Simulation summary

When As2InK2Li (Cmce) is calculated with HSE, the lattice parameter a is 12.89 Å, the length of lattice vector b is 15.67 Å, the lattice parameter c is 6.392 Å, the D_calc is 3.599 g/cm3, the average nearest-neighbor distance is 2.947 Å and the shortest interatomic distance is 2.703 Å. Experiment gives As2InK2Li (Cmce) a = 12.853, b = 15.514, c = 6.392 Å (diffraction, on the paper's own axes).
When Fe5Ti4V (P4/mmm) is calculated with PET-OMat-S (machine-learned potential), the cell volume per atom is 13 Å^3/atom.
We ran Stillinger-Weber (force field) on CdZn2Se2Te (P3m1) (remark: without LO-TO splitting) and found that its highest Γ-point phonon frequency is 314 cm^-1.
When AuGaTe2 (I-42d) is calculated with r²SCAN, the elastic tensor component C44 is 28.53 GPa, the polycrystalline Poisson's ratio ν (Hill average) is 0.324, the longitudinal acoustic velocity (polycrystalline average) is 3.385 km/s, the transverse wave speed cT in a polycrystalline solid is 1.726 km/s and the Debye temperature from elastic wave velocities is 185.2 K.
We ran HSE on GeIrZr (Pnma) and found that its cell volume per atom is 17 Å^3/atom.
We ran r2SCAN+SOC on the Va_La⁰ defect (site 1 of 3) in La3O12SrTi4 (Pmm2) (40-atom supercell) and found that its density of states within about 0.4 eV of the Fermi energy is 0.278 states/eV per atom.
When MnV2Co4Ga (I4mm) is calculated with GGA-PBEsol (remark: doubtful: it relaxed to a cell whose proportions differ from the given one's by over 8%), the density of states within about 0.4 eV of the Fermi energy is 0.861 states/eV per atom, the spin polarisation of the electronic states near the Fermi level is 27.33 %, the max. atomic spin moment ms is 2.864 Bohr magnetons and the mixing enthalpy with respect to I4/mmm Mn3Co4Ga and I4/mmm V3Co4Ga is -21.00 meV atom⁻¹.
We ran GGA-PBEsol on CdMgTe5Zn3 (R3m) and found that its harmonic mean of the directional hole effective masses is 0.247 m₀, its Voigt–Reuss–Hill shear modulus is 17.90 GPa, its Young's modulus (Voigt–Reuss–Hill average) is 47.38 GPa, its elastic tensor component C11 is 71.87 GPa and its elastic tensor component C12 is 31.62 GPa.
When Pd2Si2Tm (I4/mmm) is calculated with BEEF-vdW (remark: doubtful: it includes the strain energy of another functional's geometry), the enthalpy of formation is -0.8 eV per atom.
When a neutral Sr vacancy in SrPO3F (P21/c) (24-atom cell) is calculated with r²SCAN, the calculated largest spacing between adjacent energy levels near the Fermi level is 6.035 eV and the calculated energy gap between occupied and unoccupied states is 0.018 eV.
We ran r²SCAN on the (0 1 0) Co3Ni6Pd surface (P21/m) (thickness t = 5.2 Å) and found that its workfunction is 4.7 eV.
We ran HSE on the Lu_Sn defect in kesterite-type CZTSe (site fraction 1/4) and found that its substitution energy is -2.2 eV.
We ran mBEEF on the Va_Al⁰ defect (site 1 of 2) in AlGa2P3 (Pm) (24-atom supercell) (remark: doubtful: the moment doesn't fit the electron count, so bands are partly filled on this k-mesh) and found that its calculated largest spacing between adjacent energy levels near the Fermi level is 1.361 eV and its calculated energy gap between occupied and unoccupied states is 0.000 eV.
We ran HSE on ZrTiSi4 (Pmma) (remark: doubtful: it includes the strain energy of another functional's geometry) and found that its enthalpy of formation is -0.6 eV per atom.
When F5KRb4 (I4/mmm) is calculated with SevenNet-l3i5+D3(BJ) (machine-learned potential), the bulk modulus B is 27 GPa.
We ran GGA-PBEsol on Ge2HgTe8Zn3 (C2) and found that its enthalpy of formation is -0.2 eV per atom.
We ran HSE06+D3(BJ) on SSnTe (P21/c) and found that its 50th-percentile optical transition energy is 5.058 eV.
When B6CaCr2 (Immm) is calculated with HISS, the density of states within about 0.4 eV of the Fermi energy is 0.286 states/eV per atom.
We ran HLE17 on the Cu_In⁰ defect (next to 12 Cu and 4 In) in Cu8HfIn3 (P1) (36-atom supercell) and found that its density of states within about 0.4 eV of the Fermi energy is 0.284 states/eV per atom.
We ran r²SCAN on the (1 0 0) BeS4Zn3 surface (I-42m) (thickness t = 13.1 Å) and found that its conduction band minimum below the vacuum level is 4.9 eV.
When AuGeLa2 (Fm-3m) is calculated with HISS+SOC, the density of states within about 0.2 eV of the Fermi energy is 0.990 states/eV per atom and the avg. Fermi velocity vF is 2.830 10⁵ m/s.
We ran r²SCAN on the (1 0 0) AlIn2N3 surface (I-4m2) (thickness t = 6.7 Å) and found that its ionization potential (IP) is 5.4 eV.
We ran vdW-DF-cx on the (11-20) surface of BaAlSnH (P3m1) (9.1 Å film) and found that its conduction band minimum below the vacuum level is 3.4 eV.
When Hf6PtSe2 (P-62m) is calculated with HSE (remark: doubtful: it includes the strain energy of another functional's geometry), the enthalpy of formation is -0.8 eV per atom.